Computed values

β-O<sub>3</sub>Te, uniaxial strain ε = -0.8% along [0001] by evGW@r2SCAN => calculated smallest direct gap 4.123 eV
MgO<sub>3</sub>Si post-perovskite by HSE12s => calculated smallest direct gap 7.609 eV; vs experiment: MgO3Si (enstatite, Pbca): band gap 8.8 eV (300 K, normal-incidence specular reflectance)
CaIn<sub>2</sub>O<sub>4</sub> in Cmcm, (100) biaxial strain, ε<sub>∥</sub> = +1.5%, ε<sub>⊥</sub> = 0 by r2SCAN+D4 => calculated smallest direct gap 2.298 eV; vs experiment: unstrained CaIn2O4 (orthorhombic, Pnma): band gap 3.88 eV (powder, diffuse reflectance)
AlNbO<sub>4</sub> in P2/c by HISS+SOC => calculated smallest direct gap 5.680 eV